First-principles data

Ga2In4Te3Se3 (P3m1, #156), at a pressure of 2 GPa
functional: HSE06+D3
volume: 29.0 Å³ per atom

C3H6N2S (P21/c, #14), at a pressure of 1 GPa
functional: rVV10
volume: 8.8 Å³ per atom
measured: C3H6N2S (P21/c) at ambient pressure: volume 9.55 Å³/atom (120 K, diffraction)

ordered Sc0.75Al0.125Ga0.125N (C2, #5)
functional: PBEsol
volume: 10.7 Å³ per atom

GaIn6P7 (R3, #146)
functional: PBEsol
volume: 24.6 Å³ per atom

WPt4Ag3 (I4/mmm)
functional: r2SCAN
volume: 16.0 Å³ per atom

Ag5FCl4 (I4/mmm, #139), under biaxial strain of +1.2% in the (001) plane
functional: r2SCAN
volume: 21.6 Å³ per atom

Al3Ni2Cr (P4/mmm, #123), under biaxial strain of +2% in the (001) plane
functional: PBEsol
remark: not the ground state
volume: 12.3 Å³ per atom

ordered MnRu2Sb0.25As0.75 (Pm-3m, #221), uniaxial [001] strain of -1.5%
functional: r2SCAN
volume: 13.8 Å³ per atom

Cs2PtAs2 (Cmcm)
functional: MACE-MPA-0 (machine-learned potential)
volume: 36.2 Å³ per atom

SrGeCl6 (Fm-3m)
functional: SCAN
volume: 34.4 Å³ per atom

SnTi2Hf2S10 (C2/m, #12), under biaxial strain of +1.6% in the (100) plane
functional: rev-vdW-DF2
volume: 21.6 Å³ per atom

K2NiF4-type Rb2ZnF4 (I4/mmm)
functional: PBEsol
volume: 16.6 Å³ per atom

Ni2Ir3 (R-3m, #166)
functional: PET-OMat-S (machine-learned potential)
volume: 13.2 Å³ per atom

Au3Cu5Co2Fe2 (Cm, #8), under biaxial strain of -1% in the (001) plane
functional: r2SCAN
volume: 13.1 Å³ per atom

CSe2 (Pa-3)
functional: rev-vdW-DF2
volume: 29.5 Å³ per atom

C6H4BrNO3 (P21/c), at 1 GPa
functional: HSE06+D3
volume: 11.3 Å³ per atom
measured: C6H4BrNO3 (P21/c) at ambient pressure: volume 12.58 Å³/atom (293 K, diffraction)